When a (100) slab of PbFCl-type BaHCl (film thickness 8.7 Å) is calculated with HSE06@PBE, the theoretical direct band gap is 4.703 eV.

When a (110) slab of zinc blende BN (film thickness 8.9 Å) is calculated with HSE06@PBE, the theoretical direct band gap is 4.229 eV. When BN (hexagonal (h-BN), P63/mmc) is measured, the smallest direct gap is 6.4 eV (film, 300 K, photocurrent spectroscopy).

When a (11-20) slab of trigonal GaAl<sub>2</sub>P<sub>2</sub>As (P3m1) (film thickness 7.8 Å) is calculated with HSE06@PBE, the theoretical direct band gap is 2.157 eV.

When an atomically thin sheet of monoclinic As<sub>4</sub>P<sub>3</sub>Br<sub>3</sub> (Cm) (1L nanosheet) is calculated with HSE06@PBE, the theoretical direct band gap is 1.529 eV.

We ran DFT-PBEsol on a (100) slab of orthorhombic Ga<sub>5</sub>As<sub>4</sub>Sb (Imm2) (film thickness 8.2 Å) and found that its theoretical direct band gap is 0.888 eV.

When the (110) surface of CuAlTe2 (I-42d) (4.3 Å film) is calculated with revPBE, the theoretical direct band gap is 1.958 eV. As measured, bulk CuAlTe2 (I-42d) has a band gap of 2.06 eV.

When the (001) surface of LaNbO4 (I41/a) (5.9 Å film) is calculated with DFT-PBEsol, the theoretical direct band gap is 4.014 eV. Measurements on LaNbO4 (C2/c) find an optical gap of 4.35 eV (from a fit that allows for excitons, at an unstated temperature, by diffuse reflectance, on a powder).

When a (001) slab of rock salt BaSe (film thickness 10.0 Å) is calculated with PBE0@PBE, the theoretical direct band gap is 3.570 eV. When bulk BaSe (NaCl type, Fm-3m) is measured, the smallest direct gap is 3.66 eV (single crystal, 2 K, direct gap at X point).